Simulation summary

1. HfO2 (P42/nmc): r²SCAN computed smallest direct gap 5.336 eV [lab value: HfO2 (phase not stated): smallest direct gap 5.9 eV]
2. rutile MgF2 (P42/mnm), +1% biaxial strain in the (001) plane, other dimensions held: PBE+D3(BJ) computed smallest direct gap 6.867 eV [lab value: unstrained MgF2 (P42/mnm): band gap 12.4 eV (reflectance)]